{"formula": "HP2-SiS2", "sg": "P21/c", "xc": "PBEsol", "formation energy per atom [eV/atom]": -0.7, "lab value": "SiS2 (Ibam): formation enthalpy = -0.88 eV/atom (298 K, thermochemical tables)"}
{"formula": "AgV₄S₈", "sg": "No. 119", "case": "(001) face, d_slab = 9.6 Å", "xc": "PBEsol", "vacuum work function [eV]": 5.3}